DFT results

triclinic Rb₃GePSe₇ (P1̄, no. 2), Hᵢ, in the growth regime where the defect forms most readily; r2SCAN+rVV10 with HSE06 band edges (remark: further charges may be stable); defect formation energy of the +1 charge state for EF at the valence band edge: 0.47 eV; defect formation energy of the -1 charge state for EF at the valence band edge: 2.90 eV
(In₀.₂₅Ga₀.₇₅)₂O₃ (R3̄c, no. 167), chemically disordered alloy; HSE06; calculated band-gap energy (incl. SOC): 3.82 eV; calculated direct gap Eg^dir: 4.09 eV; calculated bowing constant of the band gap: 1.76 eV [measured: In0.5Ga1.5O3 (alloy, monoclinic beta-Ga2O3 type (dominant), C2/m): band gap 4.55 eV (film)]
triclinic C₈H₈Cu₂Mo₄N₄O₁₃ (P1̄, no. 2); r2SCAN+rVV10; exfoliation energy per unit area: 18.9 meV/Å²; exfoliation energy: 25 meV per atom; depth of the monolayer valence band maximum below the vacuum level: 4.39 eV; single-layer electron affinity: 3.32 eV
hexagonal Co₆Sn₄B (cobalt tin boride) (P6₃/mmc, no. 194), (0001) face, terminated by 3 Co, with Sn beneath; r²SCAN; electron work function: 4.36 eV
chalcopyrite zinc silicon phosphide; r²SCAN; atomic volume: 18.9 Å³/atom
Ga8SbAs7 (F-43m), O on Sb's site, in the growth that favours it most; r2SCAN with HSE06 band edges; formation energy for EF in the middle of the band gap: 1.83 eV
hexagonal BaAl(BO₃)F₂ (BABF) (P6̄2c, no. 190), Si_Al, in the growth regime where the defect forms most readily; r2SCAN with HSE06 band edges (remark: further charges may be stable); formation energy for EF in the middle of the band gap: 0.26 eV
β-silicon nitride, V_Si-C_Si complex; HSE06 (remark: the host may rearrange around C_Si–v_Si(-1); C_Si–v_Si can rearrange into a lower defect); transition level ε(0/−) measured from the VBM: 1.57 eV; transition level ε(0/−) measured down from the CBM: 4.21 eV
cubic cadmium telluride, neutral V_Te, Te-rich growth conditions; r2SCAN+rVV10; formation energy: 2.89 eV
γ-Mo₄O₁₁ (Pnma, no. 62), (010) face, terminated by half a layer of O, with Mo₄O₄ beneath; r²SCAN; surface formation energy: 0.69 J/m^2
Pt5P2 (C2/c), (001) surface, ending in Pt over Pt and P; r²SCAN; surface formation energy: 1.58 J/m^2
Pt2Te (Cmcm); r2SCAN+rVV10; atomic volume: 20.7 Å³/atom